| Compound | Space group | Method | Remark | Volume [Å³ per atom] | lab value |
|---|---|---|---|---|---|
| RbNaPb2Sb2 | Cm | r2SCAN meta-GGA | - | 36.8 | - |
| Pd3AgAu4In4 | P3m1 | r2SCAN meta-GGA | - | 18.0 | - |
| RhSb3Se8 | R-3m | r2SCAN+D3(BJ) | - | 24.9 | - |
| MgCd4SeTe4 | Cm | GGA-PBEsol | - | 32.7 | - |
| CrB-type YGe | Cmcm | r2SCAN+D3(BJ) | - | 22.4 | - |
| BaSrLa2CoTe2O12 | R3 | r2SCAN+rVV10 | - | 13.2 | - |
| Ba8CuGa2 | C2/m | PET-OMat-S (machine-learned potential) | - | 43.5 | - |
| Sc3Te2Se2 | C2/m | r2SCAN meta-GGA | - | 25.4 | - |
| Sr2AlO4 | I4/mmm | MACE-MPA-0 (machine-learned potential) | - | 13.4 | - |
| Ag4Ga4Se7S | P1 | r2SCAN meta-GGA | - | 24.5 | - |
| Ni2Co5Ru3 | Amm2 | SevenNet-l3i5 (machine-learned potential) | - | 11.7 | - |
| Cu4In5Sn3 | I-42m | HSE12s | - | 21.7 | - |
| TlPS3 | Immm | GGA-PBEsol | - | 23.6 | volume = 24.65 Å³/atom (diffraction) |
| LaZn4 | Cmcm | SOGGA | - | 18.6 | volume = 20.01 Å³/atom (296 K, diffraction) |
| HfAgGe2 | P4/nmm | PET-OMat-S (machine-learned potential) | - | 18.1 | - |
| NbPtS2Te2 | P1 | rev-vdW-DF2 | doubtful: it relaxed to a cell whose proportions differ from the given one's by over 8% | 22.5 | - |